## Ti2Pd2GaBi in I-42d, no. 122
HSE06 hybrid DFT results
calculated largest gap near EF: 0.688 eV
calculated E_gap (HOMO-LUMO): 0.688 eV

## Cd7ZnTe8 in P3m1
r2SCAN meta-GGA results
calculated largest gap near EF: 1.173 eV
calculated E_gap (HOMO-LUMO): 1.173 eV

## germanium disulfide in Fdd2, no. 43
mBJ results
calculated largest gap near EF: 3.496 eV
calculated E_gap (HOMO-LUMO): 3.496 eV
measured: GeS2 (amorphous): optical gap = 3.07 eV

## FeVO4 in Pnc2, Ti substituting for Fe, 1 in 4
r2SCAN+rVV10 results
remark: not the ground state
calculated largest gap near EF: 0.863 eV
calculated E_gap (HOMO-LUMO): 0.000 eV
measured: undoped FeVO4 (P-1): optical gap = 2.1 eV

## silica in Ibam, no. 72, O-site Se (SeO) (site 1 of 2), 8.33% Se
OFR2 results
calculated largest gap near EF: 3.974 eV
calculated E_gap (HOMO-LUMO): 3.974 eV
measured: undoped SiO2 (phase not stated): band gap = 9.0 eV (indirect)

## MnAlSi in Pnma, no. 62
HSE06 hybrid DFT results
calculated largest gap near EF: 1.973 eV
calculated E_gap (HOMO-LUMO): 1.973 eV

## Zr2Pt2AlBi in Fdd2, no. 43
optB88-vdW results
calculated largest gap near EF: 0.960 eV
calculated E_gap (HOMO-LUMO): 0.960 eV

## CuPbAsS3 in Pmn21, neutral As-on-S antisite (site 4 of 4), 24-atom cell
HSE06 hybrid DFT results
calculated largest gap near EF: 0.833 eV
calculated E_gap (HOMO-LUMO): 0.477 eV
total magnetic moment per cell: 1 μB
maximum site-projected spin moment: 0.257 μB
measured: undoped CuPbAsS3 (orthorhombic, Pmn21): band gap = 1.31 eV

## AlICl6 in P21, no. 4, I-site Te (TeI), 1 in 6
HSE06+D3(BJ) results
calculated largest gap near EF: 1.994 eV
calculated E_gap (HOMO-LUMO): 1.994 eV
total magnetic moment per cell: 1 μB
maximum site-projected spin moment: 0.347 μB

## Cu2Ti3O8 in C2/m, no. 12, neutral Li in an interstitial position (Li_i), 26-atom cell
HSE06 hybrid DFT results
remark: not the ground state; doubtful: the run may have ended in a false, metastable or unconverged electronic or spin state
calculated largest gap near EF: 2.448 eV
calculated E_gap (HOMO-LUMO): 0.000 eV
maximum site-projected spin moment: 0.660 μB

## nickel tungstate in P2/c, no. 13, Ni-site Pt (PtNi), 1 in 4
PBE0-1/3 results
remark: doubtful: the moment doesn't fit the electron count, so bands are partly filled on this k-mesh
calculated largest gap near EF: 1.914 eV
calculated E_gap (HOMO-LUMO): 0.000 eV
total magnetic moment per cell: 4.75 μB
maximum site-projected spin moment: 1.744 μB
measured: undoped NiWO4 (monoclinic wolframite, P2/c): band gap = 3.0 eV (powder, 300 K, optical absorption)

## CuPN2 in I-42d, no. 122, P-site Sb (SbP), 1 in 10
WC results
calculated largest gap near EF: 1.385 eV
calculated E_gap (HOMO-LUMO): 1.385 eV

## HfS2 in Fd-3m
HSE06 hybrid DFT results
calculated largest gap near EF: 1.413 eV
calculated E_gap (HOMO-LUMO): 1.413 eV
measured: HfS2 (P-3m1): band gap = 1.96 eV (n-type)

## wolframite-type scandium niobate
M05-2X results
calculated largest gap near EF: 8.786 eV
calculated E_gap (HOMO-LUMO): 8.786 eV
measured: band gap = 4.8 eV (monoclinic wolframite-type, powder, UV-vis diffuse reflectance)

## BaH2TeO2F4 in Pmn21, no. 31
HSE06 hybrid DFT results
calculated largest gap near EF: 6.487 eV
calculated E_gap (HOMO-LUMO): 6.487 eV
measured: optical gap = 5.9 eV

## TiGaF5 in C2/c, neutral F vacancy (site 3 of 3), 28-atom cell
r2SCAN meta-GGA results
calculated largest gap near EF: 1.782 eV
calculated E_gap (HOMO-LUMO): 0.033 eV

## Y6ScAlN8 in R-3m, no. 166, neutral Y vacancy (VY) (site 1 of 3), 48-atom cell
GGA-PBEsol results
remark: doubtful: the cell isn't fully relaxed
calculated largest gap near EF: 0.592 eV
calculated E_gap (HOMO-LUMO): 0.000 eV

## Ca4Al6O13 in I-43m
DD-RSH-CAM results
calculated largest gap near EF: 7.976 eV
calculated E_gap (HOMO-LUMO): 7.976 eV

## CdIn2SnO6 in R3, no. 146, neutral O vacancy (VO) (site 1 of 2), 30-atom cell
DSH results
calculated largest gap near EF: 1.830 eV
calculated E_gap (HOMO-LUMO): 1.830 eV

## CsCdCl2Br in P4/mmm, I substituting for Cl, 1 in 12
HSE06 hybrid DFT results
calculated largest gap near EF: 2.190 eV
calculated E_gap (HOMO-LUMO): 2.190 eV

## orthorhombic AgCNS in Pnnm, W substituting for Ag, 1 in 8
HSE06 hybrid DFT results
remark: doubtful: a hybrid seldom loses a moment, so this one has probably kept a false state from its start
calculated largest gap near EF: 1.763 eV
calculated E_gap (HOMO-LUMO): 0.000 eV
total magnetic moment per cell: 0.000 μB
maximum site-projected spin moment: 0.000 μB
measured: AgCNS (C2/c): band gap = 3.4 eV (powder, nanostructure, diffuse reflectance)

## K<sub>2</sub>HfH<sub>6</sub> in P-62m, Rb replacing K, substituted fraction x = 1/12
DD-r2SCANH results
calculated largest gap near EF: 6.144 eV
calculated E_gap (HOMO-LUMO): 6.144 eV

## Sn3Si3N8 in P-6, no. 174
HSE06 hybrid DFT results
calculated largest gap near EF: 2.819 eV
calculated E_gap (HOMO-LUMO): 2.819 eV

## Sr5LuO12 in P1, no. 1, middle pair
HISS results
calculated largest gap near EF: 5.349 eV
calculated E_gap (HOMO-LUMO): 5.349 eV